We ran BLYP+D3(BJ) on monoclinic ordered Zn₀.₅Cd₀.₅S₀.₅Se₀.₅ [Cm] (biaxial ε∥ = -0.5%, (001) plane) and found that its elastic strain energy is 0.295 meV per atom and its ⟨σ∥⟩ (tension positive) is -0.390 GPa.

We ran MACE-MPA-0 (machine-learned potential) on orthorhombic Ga₄Al₂N₃P₃ [C222] and found that its volume is 15.6 Å^3/atom.

When MgInAlO4 [R3m] is calculated with DFT-HSE06, the calculated VBM–CBM gap is 4.31 eV.

We ran DFT-HSE06 on tetragonal Sr₂CuInO₃S [P4/nmm] (biaxial ε∥ = +1.6%, (001) plane) and found that its volume is 16.5 Å^3/atom.

When rhombohedral BaBi₂O₄ [R3̄m] is calculated with DFT (LDA), the calculated VBM–CBM gap is 1.21 eV.

We ran DFT-PBEsol on monoclinic BeMgCd₂Te₄ [Cm] and found that its total (electronic + ionic) dielectric constant is 10.2.

When TaO [R-3m] is calculated with DFT-r2SCAN, the volume is 11.0 Å^3/atom. Experiment gives TaO (Fm-3m) a volume of 10.81 Å³/atom (diffraction).

When Ag4Cl3Br [I-42m] (+1.5% uniaxial strain along [001]) is calculated with DFT-PBEsol, the lowest ω_opt(Γ) (< 0 if imaginary) is 15.40 cm-1.

We ran SevenNet-0 (machine-learned potential) on monoclinic ordered Mg₀.₂₅Cd₀.₅Zn₀.₂₅S [Pm] and found that its volume is 23.9 Å^3/atom.

We ran optB88-vdW on beta-Sn (ε = +1.5% along [100], all other strain components zero) and found that its lowest ω_opt(Γ) (< 0 if imaginary) is 38.60 cm-1.

When SrThBr6 [R-3] (-1% biaxial strain in the (0001) plane) is calculated with DFT-r2SCAN, the lattice parameter a is 7.136 Å, the unit cell dimension c is 20.47 Å, the density ρ is 4.411 g/cm³, the nearest-neighbor distance averaged over all atoms is 2.874 Å, the minimum first-shell coordination distance d_min of Th is 2.848 Å and the largest Th–ligand distance in the first coordination shell is 2.848 Å.

When In2Al2N3P [C2] is calculated with DFT-r2SCAN, the calculated Eg (direct) is 0.855 eV.

When cubic NiSi [Fm3̄m] is calculated with DFT-HSE06, the density of states within about 0.2 eV of the Fermi energy is 0.494 states/eV per atom and the mean magnitude of the group velocity on the Fermi surface is 9.692 10⁵ m/s.

We ran PET-OMAD-S (machine-learned potential) on cubic MgCuIn [F4̄3m] and found that its K0 is 59 GPa.

We ran DFT-PBEsol on rhombohedral YScO₃ [R32] (remark: without LO-TO splitting) and found that its highest-frequency Γ mode without LO–TO splitting is 603 cm-1.

When orthorhombic Tl₅P₃S₃ [Pmm2] is calculated with MS1, the E_f is 0.09 eV atom⁻¹.

When tetragonal Zr₂VC₃ [I4/mmm] is calculated with DFT-PBEsol, the ρλ perpendicular to the c-axis is 12.99 10⁻¹⁶ Ω m², the ρλ along the c-axis is 11.31 10⁻¹⁶ Ω m², the Poisson's ratio (Voigt–Reuss–Hill average) is 0.212, the longitudinal sound speed in the polycrystalline material is 8.631 km/s, the transverse wave speed cT in a polycrystalline solid is 5.220 km/s and the Debye temperature (elastic) is 761.1 K.

We ran PET-OMat-S (machine-learned potential) on orthorhombic ordered Al₀.₈Ga₀.₂As [Imm2] and found that its volume is 23.6 Å^3/atom.

When Ga3Al5 [Cmmm] is calculated with WC, the density of states within about 0.2 eV of the Fermi energy is 0.400 states/eV per atom.

When monoclinic ScVO₄ [P2/c] (at 3 GPa) is calculated with HSE06+BSE, the binding energy of the first direct exciton is 0.676 eV, the EX (lowest bright state) is 2.887 eV and the refractive index at 589 nm including excitonic effects is 2.544.

We ran SCAN+rVV10 on cubic CaSiF₆ [Fm3̄m] and found that its E_f is -3.78 eV atom⁻¹. Experiment gives CaSiF6 (tetragonal) a formation enthalpy of -2824 kJ/mol (298.15 K).

We ran rev-vdW-DF2 on r-BN [R3m] (at 1.5 GPa) (remark: doubtful: two programs disagree under rev-vdW-DF2) and found that its average lattice thermal conductivity at room temperature is 258.9 W/(m·K), its lattice thermal conductivity perpendicular to the c axis at room temperature is 383.0 W/(m·K), its c-axis κ_lat at room temperature is 10.84 W/(m·K) and its lattice thermal conductivity (κxx + κyy + κzz)/3 at room temperature with one isotope per element is 309.4 W/(m·K). In the lab, BN (h-BN, P63/mmc) at ambient pressure shows a thermal conductivity of 602 W/(m K) (in the basal plane, 298 K, trilayer, uncertainty 247). In the lab, BN (hexagonal, P63/mmc) at ambient pressure shows a thermal conductivity of 3 W/(m K) (along c, approximate value). In the lab, BN (zinc blende, F-43m) at ambient pressure shows a thermal conductivity of 7.4 W/(cm K) (300 K, highest experimentally achieved).

When Ag2ZnPbS4 [I-4] is calculated with SOGGA (remark: doubtful: differences from other cells or methods may come from unequal k-meshes, smearings or other settings), the lowest ω_opt(Γ) (< 0 if imaginary) is 27.48 cm-1.

We ran DFT-HSE06 on scheelite-type CaWO₄ (ε = +2% along [001], all other strain components zero) and found that its calculated Eg (direct) is 5.842 eV, its elastic strain energy is 1.916 meV per atom and its uniaxial tensile stress (negative in compression) is 2.264 GPa.